{"formula": "Al₂RhRu₂Nb", "sg": "P2/m", "xc": "MS-PBEl", "calculated band gap [eV]": 0.00}
{"formula": "Y4ZnAl", "sg": "P4/mmm", "xc": "DFT-HSE06", "remark": "doubtful: it includes the strain energy of another functional's geometry", "ΔE_f [eV per atom]": -0.29}
{"formula": "Sn₂AsSe", "sg": "R-3m", "xc": "DFT-PBEsol", "calculated band gap [eV]": 0.00}
{"formula": "WLuO₄", "sg": "P2/c", "case": "at 20 GPa", "xc": "HSEsol", "volume [Å³ per atom]": 10.5}
{"formula": "ZnYAgCa", "sg": "P4mm", "xc": "DFT-r2SCAN", "ρλ product along [001] [10⁻¹⁶ Ω m²]": 20.85}
{"formula": "PbSrNa₂Br₆", "sg": "R3", "case": "on the lattice of Na2SrPbCl6", "xc": "DSH", "calculated band gap [eV]": 5.65}
{"formula": "SnGe", "sg": "P-3m1", "case": "at 4 GPa", "xc": "GFN1-xTB (tight binding)", "volume [Å³ per atom]": 26.8}
{"formula": "D019 InNi₃", "case": "-2.4% uniaxial strain along [1-100]", "xc": "rev-vdW-DF2", "magnetic moment [μ_B/atom]": 0.12}
{"formula": "TlAlK₂Te₄", "sg": "I-42m", "xc": "r2SCAN+D3(BJ)-ATM", "calculated minimum direct band gap [eV]": 1.042}
{"formula": "GaB₂P₂Sb", "sg": "P3m1", "xc": "BEEF-vdW", "ΔE_f [eV per atom]": 0.06}
{"formula": "ScInNa₂SeS₃", "sg": "Pm", "xc": "DFT-PBEsol", "polycrystalline transverse sound velocity [km s⁻¹]": 2.806, "Debye temperature from elastic constants [K]": 336.3}
{"formula": "CdCN2", "sg": "C2/m", "xc": "BLYP", "volume [Å³ per atom]": 14.4, "expt.": "CdCN2 (R-3m): volume = 13.10 Å³/atom (diffraction)"}
{"formula": "chalcopyrite SnCdP₂", "sg": "I-42d", "xc": "DFT-r2SCAN", "remark": "without LO-TO splitting", "maximum zone-center phonon frequency (no LO-TO splitting) [cm^-1]": 345}
{"formula": "Hf3Ge3N8", "sg": "R-3m", "case": "+1.5% biaxial strain in the (11-20) plane", "xc": "OFR2", "volume [Å³ per atom]": 11.9}
{"formula": "L12 Rh₃Ta", "xc": "DFT (LDA)", "volume [Å³ per atom]": 14.0, "expt.": "volume = 14.38 Å³/atom (diffraction)"}
{"formula": "PdPtFeTa", "sg": "I-4m2", "case": "-2% biaxial strain in the (001) plane", "xc": "DFT-r2SCAN", "out-of-plane strain normal to (001) [%]": 2.094}